tetragonal CrCo<sub>4</sub>Ga<sub>3</sub> in P4/mmm | r2SCAN | lattice constant a 2.842 Å | lattice constant c 11.47 Å
tetragonal Ta<sub>4</sub>VC<sub>5</sub> in I4/mmm, nitrogen dopant on a carbon site (N<sub>C</sub>) (next to 6 Ta), 1 in 25 | r2SCAN | lattice constant a 3.125 Å | lattice constant c 22.07 Å | change in volume per atom 0.126 %
rhombohedral FeGa in R-3m, ruthenium dopant on an iron site (RuFe) (site 1 of 3), 1 in 13 | r2SCAN | lattice constant a 12.52 Å | lattice constant c 7.772 Å | mean distance from the doped site to its 12 nearest neighbours 2.590 Å | change in volume per atom 1.908 %
tetragonal Mg<sub>2</sub>TaPd<sub>9</sub> in P4/mmm | r2SCAN | lattice constant a 3.925 Å | lattice constant c 11.86 Å
monoclinic MgPb<sub>3</sub>SnS<sub>5</sub> in Cm, silver dopant on a lead site (AgPb) (site 2 of 3), 1 in 9 | r2SCAN | lattice constant a 13.58 Å | lattice constant b 4.020 Å | lattice constant c 10.17 Å | mean distance from the doped site to its 6 nearest neighbours 2.889 Å | change in volume per atom -3.060 %
rhombohedral YZr<sub>3</sub>Al<sub>8</sub> in R3m, scandium dopant on a zirconium site (ScZr) (next to 12 Al and 4 Zr), 1 in 12 | r2SCAN | lattice constant a 5.364 Å | lattice constant c 26.33 Å | mean distance from the doped site to its 16 nearest neighbours 3.170 Å | change in volume per atom 0.110 %
trigonal Ba<sub>3</sub>Ru<sub>2</sub>NiO<sub>9</sub> in P-3m1, iridium dopant on a ruthenium site (IrRu), 1 in 4 | PBEsol (remark: not the ground state; doubtful) | lattice constant a 5.624 Å | lattice constant c 6.900 Å | mean distance from the doped site to its 6 nearest neighbours 1.964 Å | change in volume per atom 0.255 %
KCd4As3 in R-3m | r2SCAN | lattice constant a 4.500 Å | lattice constant c 36.17 Å [expt.: a = 4.471, c = 35.91 Å (200 K, diffraction)]
orthorhombic Ni<sub>4</sub>Cu<sub>3</sub>Al<sub>7</sub> in Amm2, germanium dopant on an aluminum site (GeAl) (site 2 of 7), 14.3% Ge | r2SCAN | lattice constant a 2.934 Å | lattice constant b 4.101 Å | lattice constant c 28.65 Å | mean distance from the doped site to its 8 nearest neighbours 2.497 Å | change in volume per atom 0.982 %
RuRh2Pt in I4/mmm | r2SCAN | lattice constant a 3.822 Å | lattice constant c 7.679 Å
chalcopyrite ZnSnAs<sub>2</sub>, copper dopant on a tin site (CuSn), 1 in 10 | r2SCAN | lattice constant a 5.823 Å | lattice constant c 11.68 Å | mean distance from the doped site to its 4 nearest neighbours 2.372 Å | change in volume per atom -2.034 %
Ca3Mg2Al7, (100) film, about 14 Å thick (on the ordered crystal's own axes) | PBEsol | lattice constant a 5.672 Å | lattice constant b 9.665 Å | mean distance to the nearest neighbour 2.888 Å
tetragonal MgLaPd<sub>2</sub>Ga in I-4m2 | r2SCAN | lattice constant a 4.155 Å | lattice constant c 11.84 Å
Hf<sub>2</sub>TaS<sub>3</sub>Te<sub>3</sub>, nanosheet | r2SCAN | lattice constant a 3.702 Å | lattice constant b 19.23 Å | height between the outermost atoms 3.851 Å
hexagonal Mn<sub>3</sub>Co in P6<sub>3</sub>/mmc, molybdenum dopant on a manganese site (MoMn), 1 in 18 | r2SCAN | lattice constant a 4.948 Å | lattice constant c 3.948 Å | mean distance from the doped site to its 12 nearest neighbours 2.511 Å | change in volume per atom 2.349 %
LiZn2AlO4 in I-42m, Si substituting for Al, 1 in 5 | r2SCAN | lattice constant a 4.498 Å | lattice constant c 8.684 Å | mean distance from the doped site to its 4 nearest neighbours 1.651 Å | change in volume per atom 0.760 %